Computed values

Nb₂WSi₆ (C222), keeping the V₂WSi₆ lattice / DFT-PBEsol / bulk resistivity at room temperature: 30 μΩ cm
Ba₂SrCd₂ (P3̄m1), keeping the Ba₂SrIn₂ lattice / DFT (r2SCAN) / bulk resistivity at room temperature: 95 μΩ cm
Sc₂O (P3̄m1) / DFT-PBEsol / bulk resistivity at room temperature: 49 μΩ cm
ordered Hf₀.₂₅Ti₀.₇₅C (Cmmm) / DFT (r2SCAN) / bulk resistivity at room temperature: 14 μΩ cm
YIn₃ (I4/mmm) / DFT-PBEsol / bulk resistivity at room temperature: 20 μΩ cm [measured: YIn3 (Pm-3m): resistivity = 8 μΩ cm (single crystal, 295 K, four-wire resistance)]
CuAl₃ (Pmmn) / DFT-PBEsol / bulk resistivity at room temperature: 5 μΩ cm
o-MAX TiMo₂AlC₂ / DFT-PBEsol / bulk resistivity at room temperature: 44 μΩ cm
TiCoAl (I4mm), uniaxially strained by -1% along [001] / DFT (r2SCAN) / bulk resistivity at room temperature: 51 μΩ cm